Computed values

* iridium monosilicide (space group P2₁3): PET-MAD-S 1.6 (machine-learned potential) average volume per atom 13.3 Å3/atom [measured: IrSi (Pnma): volume 13.99 Å³/atom (diffraction)]
* YLiSi (space group P-62m): DFT (PBEsol) average volume per atom 19.5 Å3/atom
* Fe₃Co₂Ni₂ (space group Cm), ε_biax = +3% in the (010) plane: MACE-MPA-0 (machine-learned potential) average volume per atom 11.9 Å3/atom
* wurtzite mercuric telluride: r2SCAN meta-GGA average volume per atom 35.6 Å3/atom [measured: HgTe (F-43m): volume 34.01 Å³/atom (diffraction)]
* Tb₃V₂Ge₃ (space group Cmcm): DFT (PBE) average volume per atom 20.9 Å3/atom
* Pb₂SnSeTe₂ (space group Cm), ε_biax = -1.5% in the (100) plane: r2SCAN meta-GGA average volume per atom 32.1 Å3/atom
* Pb₃CdTe₄ (space group Imma): GFN1-xTB (tight binding) average volume per atom 29.9 Å3/atom
* löllingite-type ruthenium diarsenide: SevenNet-0 (machine-learned potential) average volume per atom 17.3 Å3/atom [measured: volume 16.61 Å³/atom (diffraction)]
* TbMn₂Cu₂Al₈ (space group C2/m): DFT (PBE) average volume per atom 15.3 Å3/atom
* ordered Sn₀.₂₅Si₀.₇₅ (space group P-3m1): DFT (PBE) average volume per atom 23.9 Å3/atom
* Sn₂GeSiO₈ (space group Cmmm), +1.2% uniaxial strain parallel to [001]: rigid-ion Morse (force field) average volume per atom 10.4 Å3/atom
* MoAg (space group Cmmm): EAM (force field) (remark: doubtful: it relaxed to a cell whose proportions differ from the given one's by over 8%) average volume per atom 17.3 Å3/atom